Simulation summary

1. Ti₅Nb₈ in I4/m: PBEsol volume 17.1 Å³ per atom
2. Cs2TiI6 in Fm-3m: rev-vdW-DF2 volume 41.1 Å³ per atom
3. IrVO₄ in I4₁md: r2SCAN volume 10.3 Å³ per atom
4. hypochlorous acid in P2₁2₁2₁: rev-vdW-DF2 volume 18.4 Å³ per atom
5. YAl(BO₃)₂ in R-3: PBE volume 10.0 Å³ per atom
6. AgIrF8 in P4212: PBE volume 22.3 Å³ per atom
7. ScCr₂N₃ in P-3m1: r²SCAN+rVV10 volume 9.6 Å³ per atom
8. Na₄NpO₅ in I4/m: r2SCAN volume 12.9 Å³ per atom [expt.: volume = 13.10 Å³/atom (298 K, diffraction)]
9. Ba₂BeBiN in P2₁/m, nonmagnetic calculation: r²SCAN+rVV10 volume 34.1 Å³ per atom
10. CsTiI₃ in P6₃/mmc: r²SCAN+rVV10 volume 38.8 Å³ per atom
11. KNdTe₄ in P4/nbm: PBE volume 36.2 Å³ per atom [expt.: volume = 34.78 Å³/atom (diffraction)]
12. ordered PaGe₂.₂₅Si₀.₇₅ in P4/mmm: r2SCAN volume 18.8 Å³ per atom
13. LaBC5 in Cmcm: r2SCAN volume 11.8 Å³ per atom
14. tungsten(IV) telluride in R3m: r²SCAN+rVV10 volume 25.9 Å³ per atom
15. YPt3B in P-6m2: r2SCAN volume 15.8 Å³ per atom
16. antimony sulphoiodide in Pnma: r2SCAN volume 31.9 Å³ per atom [expt.: volume = 29.73 Å³/atom (diffraction)]
17. W₈AlGe in P4mm: PBE volume 15.8 Å³ per atom
18. CoMnSe₂ in P-3m1: r²SCAN+rVV10 volume 18.1 Å³ per atom
19. BaSrZnWO₆ in I-4: HSE06 volume 13.0 Å³ per atom
20. IrSbP in P21/c: r²SCAN+rVV10 volume 18.5 Å³ per atom
21. ThVB₄ in Cmmm: r²SCAN+rVV10 volume 11.0 Å³ per atom
22. Ba₃V₂S₈ in R-3m, nonmagnetic calculation: PBE volume 31.0 Å³ per atom
23. Nb₄O₅Cl₈ in C2: r²SCAN+rVV10 volume 21.0 Å³ per atom
24. RbKSrWO5 in C2/m: r2SCAN volume 16.6 Å³ per atom